DFT results

* rhombohedral cuprous ferrite: BEEF-vdW (remark: without LO-TO splitting) maximum zone-center phonon frequency (no LO-TO splitting) 614 cm-1 [lab value: highest zone-centre phonon = 692 cm⁻¹ (delafossite 3R rhombohedral, single crystal, 300 K, polarized micro-Raman)]
* rock-salt PbTe [Fm-3m]: vdW-DF3-opt2 (remark: without LO-TO splitting) maximum zone-center phonon frequency (no LO-TO splitting) 40 cm-1 [lab value: highest zone-centre phonon = 31.69 cm⁻¹ (300 K, zone-centre TO phonon)]
* chalcostibite copper antimony disulfide: DFT-HSE06 (remark: without LO-TO splitting) maximum zone-center phonon frequency (no LO-TO splitting) 349 cm-1 [lab value: CuSbS2 (orthorhombic chalcostibite, Pnma): highest zone-centre phonon = 332 cm⁻¹ (film, Raman spectroscopy)]
* CsCl-type cesium bromide: r2SCAN+D4 (remark: without LO-TO splitting) maximum zone-center phonon frequency (no LO-TO splitting) 72 cm-1 [lab value: highest zone-centre phonon = 76.39 cm⁻¹ (measured phonon dispersion)]
* orthorhombic PdSe2 [Pbca]: SCAN (remark: without LO-TO splitting) maximum zone-center phonon frequency (no LO-TO splitting) 269 cm-1 [lab value: highest zone-centre phonon = 271.5 cm⁻¹ (orthorhombic puckered pentagonal layered, 300 K, Raman)]
* type-a potassium copper trifluoride: DFT-r2SCAN (remark: without LO-TO splitting) maximum zone-center phonon frequency (no LO-TO splitting) 496 cm-1
* cubic strontium chloride: vdW-DF2 (remark: without LO-TO splitting) maximum zone-center phonon frequency (no LO-TO splitting) 179 cm-1
* α-potassium hydrogen difluoride [#140]: SCAN (remark: without LO-TO splitting) maximum zone-center phonon frequency (no LO-TO splitting) 1280 cm-1 [lab value: highest zone-centre phonon = 1450 cm⁻¹ (infrared absorption between 90 and 293 K)]